Calculated properties

formula & space group & case & expt. & method & remark & result \\
\hline
cubic perovskite LaAlO3 & - & [001]–[110] shear strain: +1.12% & - & PBE & - & total energy per atom referenced to zero strain 0.630 meV atom⁻¹; σ_shear 1.689 GPa \\
NbVO5 & Cm & -1.2% equibiaxial strain in (010) & - & PBEsol & - & total energy per atom referenced to zero strain 2.780 meV atom⁻¹; average in-plane stress (tensile positive) -2.702 GPa \\
Ca2ScBiO6 & P4/mmm & - & - & PBE & - & ΔEf -2.24 eV per atom \\
ordered Hf0.5Zr0.5S0.5Se1.5 & P3m1 & - & - & r2SCAN & - & computed smallest direct gap 1.228 eV \\
ordered Cd0.5Hg0.25Zn0.25S & P3m1 & P3m1 ordering, 30% unlike pairs & - & PET-OMAD-S+D3(BJ) (machine-learned potential) & - & G_VRH 17.41 GPa; VRH-averaged elastic modulus E 48.09 GPa; C11 88.80 GPa; C12 57.01 GPa; C13 51.23 GPa; C33 112.8 GPa \\
CdFeOS & R3m & -1.5% [0001] uniaxial strain, lateral dimensions fixed & - & PBEsol & - & net spin moment 0.93 Bohr magnetons per atom \\
Cu2CoPtAl4 & Cmmm & +2% equibiaxial strain in (100) & - & PBEsol & - & longest Pt–X distance (X = first-shell neighbor) 3.024 Å; out-of-plane strain normal to (100) -2.623 % \\
HfSn3S8 & P-4m2 & - & - & PBE & doubtful: it includes the strain energy of another functional's geometry & ΔEf -0.42 eV per atom \\
BaSrZr2O6 & Cmmm & - & - & HSE06@PBE & - & computed smallest direct gap 5.272 eV \\
PbSnSeTe & R3m & - & - & PET-OMat-S (machine-learned potential) & - & V/N 31.6 Å^3/atom \\
CdNiSe2 & R3m & +1.6% biaxial strain in the (0001) plane & - & PBE & - & V/N 24.5 Å^3/atom \\
Ga2AlP2As & P3m1 & - & - & PET-MAD-S 1.6 (machine-learned potential) & - & softest optical mode frequency at q = 0 (negative if unstable) 66.07 cm⁻¹ \\
4H-SnS2 & P63mc & - & band gap 2.22 eV (4-layer polytype, optical absorption) & PBE+D3(BJ) & - & computed energy gap 1.08 eV \\
TaSnPtS6 & P3m1 & at a pressure of 3 GPa & - & LDA & - & electronic density of states near the Fermi level (within about 0.2 eV) 0.230 states/eV per atom \\
ordered BaZr0.5Ti0.5O3 & Pmm2 & +0.5% equibiaxial strain in (010) & - & vdW-DF-cx & - & conduction-band effective mass 0.70 m_e \\
In2Al5As5Sb2 & R3m & - & - & PBE & - & computed energy gap 0.00 eV \\